With r2SCAN meta-GGA, we obtain for cubic CaCsBr3 (under 3 GPa pressure) a lattice parameter a of 5.517 Å, a crystallographic density D_x of 4.080 g cm⁻³, a mean NN distance of 2.987 Å, a min. Br–1NN distance of 2.759 Å, a maximum distance from Br to its first-shell neighbors of 2.759 Å and a volumetric change of -9.899 %. As measured, CaCsBr3 (Pm-3m) has a density of 3.72 g/cm³ (Eu2+-doped). As measured, CaCsBr3 (Pm-3m) at ambient pressure has a = 5.69 Å. With DFT (PBE), we obtain for Tb2NdMn11B4 (space group P6/mmm) a lattice parameter a of 5.239 Å and a lattice parameter c of 9.996 Å. Calculations on rhombohedral W2Hf2C3 (space group R-3m) with DFT (PBE) yield a lattice parameter a of 3.166 Å, a lattice parameter c of 30.94 Å, a crystallographic density D_x of 14.11 g cm⁻³, a mean NN distance of 2.197 Å, a min. W–1NN distance of 2.166 Å and a maximum distance from W to its first-shell neighbors of 2.260 Å. Calculations on ZnO (space group P4/mmm) with rev-vdW-DF2 yield a lattice parameter a of 2.841 Å, a crystallographic density D_x of 4.691 g cm⁻³, a mean NN distance of 2.009 Å, a min. O–1NN distance of 2.009 Å and a maximum distance from O to its first-shell neighbors of 2.009 Å. Experiment gives ZnO (P63mc) a density of 5.66 g/cm³ (300 K).